Computed values

According to GGA-PBEsol, tetragonal In$_2$SnPb (space group I-4m2) (+1% uniaxial strain along [010]) has a volume per atom of 27.2 A^3/atom.

At the r2SCAN+D4 level, Ba6Te2S3Se (space group C2) shows a calculated minimum vertical band gap of 2.334 eV.

According to GGA-PBEsol, Al2SiS (space group I-42d) (+1% uniaxial strain along [100]) (remark: without LO-TO splitting) has an ω$_{max}$(Γ) of 464 cm-1.

According to GGA-PBEsol, tetragonal ReAlSi (space group P4/nmm) has a lattice parameter along the a axis of 3.167 Å, a c-axis lattice parameter of 8.039 Å, a density of 9.937 g/cm^3 and a mean nearest-neighbour (NN) spacing of 2.562 Å.

According to GGA-PBEsol, tetragonal Cu$_3$In (space group I4/mmm) has a heat of formation of 0.02 eV atom⁻¹.

According to GGA-PBEsol, chalcopyrite CuGaSe$_2$ (+2.25% biaxial strain in the (110) plane) has a volume per atom of 22.1 A^3/atom. In experiments on unstrained CuGaSe2 (I-42d), the volume is 21.76 Å³/atom (293 K, diffraction).

According to optB86b-vdW, cubic Fe$_3$In (space group Pm-3m) has a net magnetization of 1.75 μ_B/atom.

At the r²SCAN level, rhombohedral Mg$_2$HgZnS$_4$ (space group R3m) shows a density of 4.053 g/cm^3, a mean nearest-neighbour (NN) spacing of 2.422 Å, a lattice parameter along the a axis of 3.999 Å, a c-axis lattice parameter of 39.30 Å and a mean S-site bond distance (CN = 4) of 2.454 Å.

At the GGA-PBEsol level, orthorhombic Ba$_4$Pt$_4$ZnCd$_3$ (space group Imm2) shows a DOS within ~0.4 eV of E$_F$ of 0.452 states/eV per atom, a maximum phonon frequency at Γ (simulation cell) of 169.0 cm-1 and a ΔH$_{mix}$ relative to BaPtZn (P63/mmc) and BaPtCd (P63/mmc) of 4.546 meV/atom.

According to HSE, MgCdGe2P4 (space group I-4) has a calculated minimum vertical band gap of 2.180 eV.

According to BEEF-vdW, ScZrSnN (space group P-6m2) has a volume per atom of 17.3 A^3/atom.

At the TASK level, hexagonal BaCdCO$_3$F$_2$ (space group P6$_3$/m) shows a calculated bandgap energy of 5.61 eV.

According to PET-MAD-S 1.6+D3(BJ) (machine-learned potential), orthorhombic CsKLi$_4$AsP (space group Pmm2) has a volume per atom of 23.6 A^3/atom.

At the LDA level, cubic CrFeCoSi (space group F-43m) shows a net magnetization of 0.74 μ_B/atom. In the lab, CrFeCoSi (alloy, Fm-3m) shows a saturation moment per atom of 0.705 μB (saturation magnetization).

According to LAK, cubic Sr$_6$Si$_2$N (space group Fm-3m) (remark: doubtful: it includes the strain energy of another functional's geometry) has a heat of formation of -0.36 eV atom⁻¹.

At the PET-OMat-S (machine-learned potential) level, rhombohedral Ta$_3$Mn$_2$ (space group R-3m) shows a G$_{Hill}$ of 79.11 GPa, an E$_{VRH}$ of 211.4 GPa, an elastic stiffness coefficient c$_{11}$ of 310.1 GPa, an elastic stiffness coefficient c$_{12}$ of 171.1 GPa, an elastic stiffness coefficient c$_{13}$ of 168.3 GPa and an elastic stiffness coefficient c$_{33}$ of 300.2 GPa.

According to GGA-PBEsol, RbTaSCl4 (space group C2) has a lattice parameter along the a axis of 11.62 Å, a unit-cell parameter b of 5.095 Å, a c-axis lattice parameter of 7.029 Å, a density of 3.786 g/cm^3, a mean nearest-neighbour (NN) spacing of 2.458 Å and a cell angle beta (conventional cell) of 111.8 °.

According to r²SCAN, trigonal BaSn$_2$S$_3$ (space group P-3m1) has a heat of formation of -1.02 eV atom⁻¹.

At the PET-OMat-S+D3(BJ) (machine-learned potential) level, 1T-PtS$_2$ (at 6 GPa) shows a volume per atom of 15.9 A^3/atom. When PtS2 (P-3m1) at ambient pressure is measured, the volume is 18.26 Å³/atom (diffraction).

At the r2SCAN+rVV10 level, hexagonal InGaYP$_3$ (space group P6$_3$mc) shows a heat of formation of -0.60 eV atom⁻¹.

At the HISS level, tetragonal YSbO$_4$ (space group I4$_1$/a) shows a lowest zone-centre optic mode frequency (negative when imaginary) of 106.2 cm-1.

According to MS-PBEl, ZrTiMoCu (space group F-43m) has a volume per atom of 16.4 A^3/atom.

According to HSE, tetragonal ZrHf$_2$Mo (space group P4/mmm) has a calculated bandgap energy of 0.00 eV.

At the r²SCAN level, CsNaSeF6 (space group P312) (-1% biaxial strain in the (0001) plane) shows an E(ε) − E(0) of 0.485 meV/atom and an average in-plane stress (tensile positive) of -0.389 GPa.